DFT results

According to r2SCAN+rVV10, Mg2CdS3 (Cc, no. 9) has a calculated Eg^dir of 3.07 eV.
According to HSE06, MgRuO4 (P2/c) has a calculated Eg^dir of 1.47 eV.
At the HSE06 level, MgB2O4 (P2_1/c, no. 14) shows a calculated Eg^dir of 8.18 eV.
According to HSE06, AlGeTe3 (P-31m, no. 162) has a calculated Eg^dir of 1.78 eV.
At the HSE06 level, SbAs3Te6 (R3m, no. 160) shows a calculated Eg^dir of 0.45 eV and a calculated energy gap including spin-orbit interaction of 0.21 eV.
According to HSE06, Zn2NI (Pnma, no. 62) has a calculated Eg^dir of 3.00 eV.
According to r2SCAN+U, clinopyroxene MnGeO3 has a calculated Eg^dir of 1.87 eV.
At the HSE06 level, LiAlS2 (I-42d) shows a calculated Eg^dir of 4.59 eV.
According to HSE06+D3, Bi2Te3 (R-3m, no. 166) has a calculated Eg^dir of 0.63 eV, a theoretical density of 8.21 g/cm^3 and a signed distance to the hull of all other phases (positive above) of -64 meV/atom. In experiments on it, the smallest direct gap is 0.18 eV and the density is 7.642 g/cm³ (tellurobismuthite).
At the HSE06 level, SF6 (C2/m) shows a calculated Eg^dir of 9.24 eV.
At the r2SCANh level, ordered CaSiSb1.5P0.5 (C2, no. 5) shows a calculated Eg^dir of 1.61 eV, a calculated energy gap including spin-orbit interaction of 1.12 eV, a theoretical density of 3.90 g/cm^3 and a signed distance to the hull of all other phases (positive above) of 156 meV/atom.
According to HSE06, LaTa3O9 (Pnma, no. 62) has a calculated Eg^dir of 4.36 eV, a calculated energy gap including spin-orbit interaction of 4.32 eV, a theoretical density of 8.68 g/cm^3 and a signed distance to the hull of all other phases (positive above) of 11 meV/atom. As measured, LaTa3O9 (perovskite) has a band gap of 3.87 eV.
According to PBE0, gamma-Ca2SiO4 has a calculated Eg^dir of 6.81 eV, a theoretical density of 2.97 g/cm^3 and a signed distance to the hull of all other phases (positive above) of -35 meV/atom. As measured, it has a density of 2.97 g/cm³ (γ (olivine structure), 293 K).
At the HSE06 level, RbYTe2 (P63/mmc) shows a calculated Eg^dir of 2.92 eV.
According to HSE06, Pb4TiO6 (Cc, no. 9) has a calculated Eg^dir of 3.37 eV.
At the HSE06 level, Bi2MgSnO6 (R3, no. 146) shows a calculated Eg^dir of 4.48 eV.
At the r2SCANh level, beta-Zr2N2S shows a calculated Eg^dir of 2.59 eV, a calculated energy gap including spin-orbit interaction of 1.45 eV, a theoretical density of 5.55 g/cm^3 and a signed distance to the hull of all other phases (positive above) of -183 meV/atom. Measurements on Zr2N2S (P63/mmc) find an optical gap of 2.9 eV (film, nanostructure, 99 nm, ellipsometry).
At the HSE06 level, DyICl2 (C2/m, no. 12) (remark: 4f levels left out) shows a calculated Eg^dir of 4.63 eV.
According to HSE06, ordered Na1.5Li0.5ThS3 (C2/m, no. 12) has a calculated Eg^dir of 3.78 eV, a theoretical density of 4.26 g/cm^3 and a signed distance to the hull of all other phases (positive above) of 16 meV/atom.
At the HSE06 level, K3Ta(O2)4 (I-42m, no. 121) shows a calculated Eg^dir of 5.60 eV.
According to HSE06, Cu3TaSe2S2 (Cmm2, no. 35) has a calculated Eg^dir of 3.23 eV, a calculated energy gap including spin-orbit interaction of 2.63 eV, a theoretical density of 5.43 g/cm^3 and a signed distance to the hull of all other phases (positive above) of -1 meV/atom.
According to HSE06, Sc11Nb3O24 (P1, no. 1) has a calculated Eg^dir of 4.84 eV and a calculated energy gap including spin-orbit interaction of 4.79 eV.
According to HSE06, Ag2CdGeTe4 (I-4) has a calculated Eg^dir of 0.82 eV.
According to HSE06+D3, SrHfS3 (Pnma) has a calculated Eg^dir of 1.28 eV, a theoretical density of 5.58 g/cm^3 and a signed distance to the hull of all other phases (positive above) of -51 meV/atom.